Task: estimate the PBEsol result for ScPt7 in No. 225.
Answer: density of states within about 0.4 eV of the Fermi energy 0.940 states/eV per atom

Q: What does OFR2 give for platinum substituting for palladium (PtPd) (next to 5 Mn and 9 Pd) in Mn2Pd3 in No. 139 (16.7% Pt) (remark: not the ground state; doubtful: the cells may differ in a second way, such as a distortion that only some of them made, so their differences needn't come from the stated change)?
A: The density of states within about 0.4 eV of the Fermi energy is 0.468 states/eV per atom and the spin polarization near EF is -14.92 %.

Task: estimate the LDA result for Ti3Mo2Si3C8 in No. 156.
Answer: density of states within about 0.4 eV of the Fermi energy 0.355 states/eV per atom

Q: What does TASK give for D03 Fe3Ga?
A: The density of states within about 0.4 eV of the Fermi energy is 0.676 states/eV per atom, the spin polarization near EF is -59.46 % and the maximum atom-resolved spin moment is 2.820 Bohr magnetons.
Experimentally, it has an ordered moment of 2.5 μB (for Fe).

Task: estimate the r2SCAN result for Rb2VCl5Br in No. 107 (remark: doubtful: the run may have ended in a false, metastable or unconverged electronic or spin state).
Answer: density of states within about 0.4 eV of the Fermi energy 0.328 states/eV per atom and maximum atom-resolved spin moment 1.062 Bohr magnetons

Q: What does optB88-vdW give for a neutral interstitial hydrogen atom (H(i)) in Ti3TaAl4 in No. 12 (32-atom cell)?
A: The density of states within about 0.4 eV of the Fermi energy is 0.702 states/eV per atom.

Task: estimate the r2SCAN result for KV2Cl6 in No. 162.
Answer: density of states within about 0.4 eV of the Fermi energy 0.498 states/eV per atom, spin polarization near EF 100 % and maximum atom-resolved spin moment 2.290 Bohr magnetons

Q: What does HSE03 give for Br substituting for Se in Pd3Se2 in R3 (1 in 14)?
A: The density of states within about 0.4 eV of the Fermi energy is 0.330 states/eV per atom.

Q: What does LDA give for neutral lanthanum on the silver site (LaAg) in LaAg3Zn2 in No. 191 (36-atom cell)?
A: The density of states within about 0.4 eV of the Fermi energy is 0.518 states/eV per atom.

Task: estimate the HSE12s result for lead substituting for aluminum (PbAl) (next to 12 Ag) in Ag7Al3 in No. 2 (1 in 9).
Answer: density of states within about 0.4 eV of the Fermi energy 0.240 states/eV per atom

Task: estimate the r2SCAN result for W substituting for Co in CsCl-type CoSi in Pm-3m (3.7% W).
Answer: density of states within about 0.4 eV of the Fermi energy 0.362 states/eV per atom, spin polarization near EF -39.53 %, total spin magnetic moment of the cell 23.23 Bohr magnetons and maximum atom-resolved spin moment 0.974 Bohr magnetons

Q: What does HSEsol give for niobium substituting for tungsten (NbW) in WSi4C5 in No. 160 (1 in 4)?
A: The density of states within about 0.4 eV of the Fermi energy is 0.147 states/eV per atom.

Task: estimate the r²SCAN+rVV10 result for nickel substituting for zinc (NiZn) in CaZnIn in No. 157 (1 in 9).
Answer: density of states within about 0.4 eV of the Fermi energy 0.548 states/eV per atom

Task: estimate the HSE06 result for Ta3RhCo8 in No. 10.
Answer: density of states within about 0.4 eV of the Fermi energy 0.377 states/eV per atom

Task: estimate the r2SCAN result for TiIrGe in No. 194.
Answer: density of states within about 0.4 eV of the Fermi energy 0.584 states/eV per atom

Task: estimate the r2SCAN result for lanthanum substituting for strontium (LaSr) (13-fold site) in BaSr3Zn2 in No. 99 (1 in 12).
Answer: density of states within about 0.4 eV of the Fermi energy 0.858 states/eV per atom

Task: estimate the PBEsol result for a neutral manganese-site vacancy (VMn) in MnFe2Al in No. 216 (32-atom cell) (remark: doubtful).
Answer: density of states within about 0.4 eV of the Fermi energy 0.879 states/eV per atom, spin polarization near EF 20.31 %, total spin magnetic moment of the cell 15.1 Bohr magnetons and maximum atom-resolved spin moment 2.290 Bohr magnetons

Task: estimate the PBEsol result for In11SnSe12 in No. 8.
Answer: density of states within about 0.4 eV of the Fermi energy 0.173 states/eV per atom

Task: estimate the HSE06 result for neutral aluminum on the copper site (AlCu) in Ag2CuAl2 in No. 44 (35-atom cell).
Answer: density of states within about 0.4 eV of the Fermi energy 0.259 states/eV per atom

Task: estimate the LDA result for chlorine substituting for tellurium (ClTe) in a sheet of Sc2PTe2 (12.5% Cl).
Answer: density of states within about 0.4 eV of the Fermi energy 0.446 states/eV per atom

Q: What does rVV10 give for a neutral molybdenum-site vacancy (VMo) (next to 2 S and 4 Se) in NbMo3S3Se5 in No. 8 (24-atom cell)?
A: The density of states within about 0.4 eV of the Fermi energy is 0.529 states/eV per atom.

Task: estimate the optPBE-vdW result for aluminum substituting for platinum (AlPt) (site 4 of 7) in MnCo3Pt7Ni5 in No. 44 (14.3% Al).
Answer: density of states within about 0.4 eV of the Fermi energy 1.252 states/eV per atom, spin polarization near EF -31.64 %, total spin magnetic moment of the cell 11.23 Bohr magnetons and maximum atom-resolved spin moment 2.822 Bohr magnetons

Task: estimate the r2SCAN result for La2Ir2RhHg in No. 12.
Answer: density of states within about 0.4 eV of the Fermi energy 0.657 states/eV per atom and La2Rh3Hg–La2Ir3Hg mixing energy (R-3m endmembers as reference) -2.328 meV per atom

Task: estimate the PBEsol result for β-ZrSi in Cmcm.
Answer: density of states within about 0.4 eV of the Fermi energy 0.335 states/eV per atom

Q: What does HSE12s give for Ti2Sn3SSe9 in No. 1?
A: The density of states within about 0.4 eV of the Fermi energy is 0.199 states/eV per atom.

Q: What does AM05 give for palladium substituting for molybdenum (PdMo) in α-molybdenum diboride (12.5% Pd)?
A: The density of states within about 0.4 eV of the Fermi energy is 0.420 states/eV per atom.

Task: estimate the LDA result for Zr3PdPtNiAl3 in No. 174.
Answer: density of states within about 0.4 eV of the Fermi energy 0.509 states/eV per atom

Task: estimate the r²SCAN+D3(BJ) result for ZrNbN2 in No. 186.
Answer: density of states within about 0.4 eV of the Fermi energy 0.385 states/eV per atom

Task: estimate the r2SCAN result for a neutral arsenic-site vacancy (VAs) (9-fold site) in HfCo6As4 in No. 187 (33-atom cell).
Answer: density of states within about 0.4 eV of the Fermi energy 0.557 states/eV per atom, spin polarization near EF 3.20 %, total spin magnetic moment of the cell 10.79 Bohr magnetons and maximum atom-resolved spin moment 1.085 Bohr magnetons

Q: What does r²SCAN+rVV10 give for a neutral Co vacancy (site 2 of 2) in Co4PtAl5 in P4/mmm (40-atom cell)?
A: The density of states within about 0.4 eV of the Fermi energy is 0.372 states/eV per atom.

Q: What does HSE06+D3(BJ) give for bismuth substituting for tellurium (BiTe) (site 1 of 2) in TiTe2 (titanium ditelluride) in No. 186 (1 in 16)?
A: The density of states within about 0.4 eV of the Fermi energy is 0.313 states/eV per atom.

Task: estimate the HSE06 result for nickel substituting for rhodium (NiRh) in MoIr2Rh in No. 63 (1 in 8).
Answer: density of states within about 0.4 eV of the Fermi energy 0.540 states/eV per atom